CdMnSe2 (Pna21) by r2SCAN+rVV10 => ΔEf -0.8 eV atom⁻¹
TaPtCu(013) (No. 62) by r²SCAN => work function φ 4.8 eV
Cu₂Mn₂WTe₆ (No. 113) by r2SCAN+rVV10 => bulk modulus K 23 GPa
magnesium molybdate (No. 216) by HSE => computed direct band gap 6.14 eV; vs observed: MgMoO4 (C2/m): optical gap = 4.97 eV (the energy at which the edge's Urbach tails converge, from 100 to 500 K, by optical absorption, on a single crystal)
niobium monoxide (No. 221), element: Li by the filling of voids (the only filling that fitted) => number of Li atoms inserted per formula unit 0.33
ZrSnS₄ (No. 164) by r2SCAN+rVV10 => ΔEf -1.2 eV atom⁻¹
SnS₃ (No. 11) by HSE => computed energy band gap 1.0 eV
Ti₂Ta₄VCr₁₁ (No. 156) by r²SCAN => bulk modulus K 240 GPa
Al₂Hf₃N₅ (No. 156) by r²SCAN => ΔEf -1.6 eV atom⁻¹
CF4 (I-43m) by optB86b-vdW => ΔEf -1.9 eV atom⁻¹
Sr₂CoN (No. 140) by GGA-PBEsol => theoretical density 4.34 g/cm3, signed distance to the hull of all other phases (positive above) -18 meV atom⁻¹, electronic DOS g(EF) 0.66 per eV per atom
CsRbNiIrO₆ (No. 166) by r²SCAN (remark: the magnetic order is undecided) => total magnetic moment per atom 0.0 Bohr magnetons per atom